Q: What does HSE06+D3(BJ) give for a neutral antimony vacancy (VSb) (site 3 of 4) in trigonal Bi₂Sb₄S₂Te₇ (P3m1, trigonal) (45-atom cell) (remark: doubtful: a missing or small moment may come from starting with too little spin, or none)?
A: The calculated electronic gap between occupied and empty levels is 0.000 eV.

Task: estimate the rev-vdW-DF2 result for monoclinic ordered InAs₀.₈Sb₀.₂ (Cm, monoclinic).
Answer: calculated electronic gap between occupied and empty levels 0.000 eV

Q: What does DD-r2SCANH give for a neutral boron vacancy (VB) in hexagonal BaAlBO₃F₂ (P6₃/m, hexagonal) (48-atom cell)?
A: The calculated electronic gap between occupied and empty levels is 5.568 eV, the total spin magnetic moment of the cell is 3 μB and the maximum local spin moment is 0.856 μB.

Q: What does HSE06 give for a cadmium substitutional on gallium (CdGa) in orthorhombic Ba₂InGaO₅ (Ima2, orthorhombic) (1 in 4) (remark: doubtful: the run may have ended in a false, metastable or unconverged electronic or spin state)?
A: The calculated electronic gap between occupied and empty levels is 0.000 eV, the total spin magnetic moment of the cell is 0.500 μB and the maximum local spin moment is 0.153 μB.

Q: What does M06-SX give for a molybdenum substitutional on magnesium (MoMg) in orthorhombic magnesium aluminum oxide (MgAl₂O₄) (Cmcm, orthorhombic) (1 in 6)?
A: The calculated electronic gap between occupied and empty levels is 3.298 eV, the total spin magnetic moment of the cell is 4 μB and the maximum local spin moment is 3.267 μB.

Q: What does LDA give for hexagonal GaTe (P63/mmc)?
A: The calculated electronic gap between occupied and empty levels is 0.147 eV and the calculated widest DOS gap near the Fermi level EF is 0.256 eV.
In experiments on GaTe (P63/mmc), the smallest direct gap is 1.45 eV (film, optical transmission).

Task: estimate the HSE06 result for La8PtGe5 (I-4).
Answer: calculated electronic gap between occupied and empty levels 0.000 eV

Task: estimate the DD-PBE0 result for a zinc substitutional on lithium (ZnLi) in monoclinic lithium rubidium molybdate (RbLiMoO₄) (Cc, monoclinic) (1 in 4).
Answer: calculated electronic gap between occupied and empty levels 3.642 eV, total spin magnetic moment of the cell 1 μB and maximum local spin moment 0.503 μB

Task: estimate the HSE06 result for neutral antisite chromium on the palladium sublattice (CrPd) in a sheet of CrPd₂O₆ (27-atom cell).
Answer: calculated electronic gap between occupied and empty levels 1.776 eV, total spin magnetic moment of the cell 8 μB and maximum local spin moment 1.861 μB

Q: What does HSE06 give for a neutral Si vacancy (site 4 of 7) in SnSi13 (Imm2) (28-atom cell)?
A: The calculated electronic gap between occupied and empty levels is 0.000 eV.

Task: estimate the r2SCAN-L result for tetragonal vanadium mononitride (VN) (I4₁md, tetragonal).
Answer: calculated electronic gap between occupied and empty levels 0.086 eV

Q: What does HSE06 give for a boron substitutional on nitrogen (B_N) (next to 3 Ta and 3 V) in hexagonal Ta₂NbVN₄ (P6̄m2, hexagonal) (1 in 16)?
A: The calculated electronic gap between occupied and empty levels is 0.000 eV.